Compound & Space group & Theory & Result & expt. \\
\hline
Li6 O7 Pt2 & P-1 & r2SCAN shifted to the HSE06 gap & static index of refraction (electronic only) 2.17; electronic part of the relative permittivity (εel) 4.70; refractive index n (λ = 589 nm) 2.27; long-wavelength birefringence 0.183; birefringence at a wavelength of 589 nm 0.236; constringence 13 & - \\
Ca1 O4 Ti2 & I41/a & r2SCAN+U shifted to the HSE06 gap & static index of refraction (electronic only) 2.04; electronic part of the relative permittivity (εel) 4.18; refractive index n (λ = 589 nm) 2.17; long-wavelength birefringence 0.024; birefringence at a wavelength of 589 nm 0.001; direct absorption edge (α = 1 μm⁻¹) 2.45 eV & - \\
Co1 O24 P6 V3 & P1 & r2SCAN+U shifted to the HSE06 gap & static index of refraction (electronic only) 2.19; electronic part of the relative permittivity (εel) 4.80; refractive index n (λ = 589 nm) 2.50; long-wavelength birefringence 0.065; birefringence at a wavelength of 589 nm 0.078; direct absorption edge (α = 1 μm⁻¹) 2.55 eV & - \\
Be1 Te1 & R-3m & r2SCAN+rVV10 shifted to the HSE06 gap & static index of refraction (electronic only) 2.48; electronic part of the relative permittivity (εel) 6.16; refractive index n (λ = 589 nm) 2.62; long-wavelength birefringence 0.061; birefringence at a wavelength of 589 nm 0.077; constringence 15 & Be1 Te1 (F-43m): refractive index = 2.65 (at 589 nm), electronic permittivity = 6.9 \\
In1 K3 Pu2 S6 & C2/m & r2SCAN+rVV10 shifted to the HSE06 gap & static index of refraction (electronic only) 2.25; electronic part of the relative permittivity (εel) 5.04; refractive index n (λ = 589 nm) 2.47; long-wavelength birefringence 0.242; birefringence at a wavelength of 589 nm 0.468; direct absorption edge (α = 1 μm⁻¹) 2.24 eV & - \\
BaMnF6 & R-3m & r2SCAN+U shifted to the HSE06 gap & static index of refraction (electronic only) 1.63; electronic part of the relative permittivity (εel) 2.67; refractive index n (λ = 589 nm) 1.65; long-wavelength birefringence 0.029; birefringence at a wavelength of 589 nm 0.030; constringence 42 & - \\
Cl12 Mn5 Na1 & C2/m & r2SCAN+U+rVV10 shifted to the HSE06 gap & static index of refraction (electronic only) 2.40; electronic part of the relative permittivity (εel) 5.75; refractive index n (λ = 589 nm) 1.79; long-wavelength birefringence 1.112; birefringence at a wavelength of 589 nm 0.396; direct absorption edge (α = 1 μm⁻¹) 0.59 eV & - \\
Br1 La1 O4 W1 & C2/m & r2SCAN shifted to the HSE06 gap & static index of refraction (electronic only) 1.91; electronic part of the relative permittivity (εel) 3.63; refractive index n (λ = 589 nm) 1.95; long-wavelength birefringence 0.123; birefringence at a wavelength of 589 nm 0.136; constringence 31 & - \\
Cu3ScSe3 & R-3 & r2SCAN shifted to the HSE06 gap & static index of refraction (electronic only) 3.19; electronic part of the relative permittivity (εel) 10.2; refractive index n (λ = 589 nm) 3.93; long-wavelength birefringence 0.236; birefringence at a wavelength of 589 nm 0.039; direct absorption edge (α = 1 μm⁻¹) 1.92 eV & - \\
C10H8O2 & P21 & r2SCAN+rVV10 shifted to the HSE06 gap & static index of refraction (electronic only) 1.86; electronic part of the relative permittivity (εel) 3.45; refractive index n (λ = 589 nm) 1.94; long-wavelength birefringence 0.532; birefringence at a wavelength of 589 nm 0.627; constringence 14 & - \\
Rb2Mg3GeP4 & C222 & r2SCAN+rVV10 shifted to the HSE06 gap & static index of refraction (electronic only) 2.53; electronic part of the relative permittivity (εel) 6.40; refractive index n (λ = 589 nm) 2.93; long-wavelength birefringence 0.137; birefringence at a wavelength of 589 nm 0.146; direct absorption edge (α = 1 μm⁻¹) 2.09 eV & - \\
RbIrS2 & R-3m & r2SCAN shifted to the HSE06 gap & static index of refraction (electronic only) 2.72; electronic part of the relative permittivity (εel) 7.42; refractive index n (λ = 589 nm) 2.99; long-wavelength birefringence 0.511; birefringence at a wavelength of 589 nm 0.678; direct absorption edge (α = 1 μm⁻¹) 2.51 eV & - \\